Simulation summary

As measured, Rb2CO3 (P21/c) has a volume of 17.97 Å³/atom (diffraction). Calculations on Rb2CO3 (P21/c) with r2SCAN yield a volume of 18 Å³ per atom.
In the lab, Sr3(PO4)2 (R-3m) shows a volume of 12.76 Å³/atom (300 K, diffraction). With PBEsol, we obtain for alpha-Sr$_{3}$(PO$_{4}$)$_{2}$ a volume of 13 Å³ per atom.
When BaZnF4 (Cmc21) is measured, the volume is 14.79 Å³/atom (50 K, diffraction). With r²SCANh, we obtain for BaZnF$_{4}$ (Cmc2$_{1}$, #36) a volume of 15 Å³ per atom.
In experiments on Co2SiO4 (Pnma), the volume is 10.57 Å³/atom (diffraction). Calculations on Co$_{2}$SiO$_{4}$ (Pnma, #62) with PBE0 yield a volume of 11 Å³ per atom.
When CaC2 (P-1) is measured, the volume is 16.32 Å³/atom (diffraction). Calculations on CaC$_{2}$ (I4/mmm, #139) with revPBE yield a volume of 17 Å³ per atom.
Experiment gives NaIn(TeO3)2 (Pbca) a volume of 14.96 Å³/atom (298 K, diffraction). Calculations on NaIn(TeO$_{3}$)$_{2}$ (Pbca, #61) with r²SCAN+rVV10 yield a volume of 15 Å³ per atom.
In the lab, RuO2 (P42/mnm) shows a volume of 10.46 Å³/atom (diffraction). Calculations on RuO$_{2}$ (P4$_{2}$/mnm, #136) with r²SCAN+D3 yield a volume of 10 Å³ per atom.
As measured, NaYTe4O10 (P42/nbc) has a volume of 16.82 Å³/atom (298 K, diffraction). Calculations on NaYTe$_{4}$O$_{10}$ (P4$_{2}$/nbc, #133) with PBE0 yield a volume of 17 Å³ per atom.
Measurements on YCrO4 (I41/amd) find a volume of 13.17 Å³/atom (diffraction). With vdW-DF-cx, we obtain for zircon-type YCrO$_{4}$ a volume of 13 Å³ per atom.
Experiment gives LaInO3 (Pnma) a volume of 13.97 Å³/atom (295 K, diffraction). With vdW-DF2, we obtain for orthorhombic LaInO$_{3}$ (Pnma, #62) a volume of 15 Å³ per atom.
Calculations on Ag2VI3O11 (Pbca) with r²SCAN+D3 yield a volume of 14 Å³ per atom.
Experiment gives Be4B (P4/nmm) a volume of 8.00 Å³/atom (diffraction). Calculations on Be$_{4}$B (P4/nmm, #129) with r²SCANh yield a volume of 8 Å³ per atom.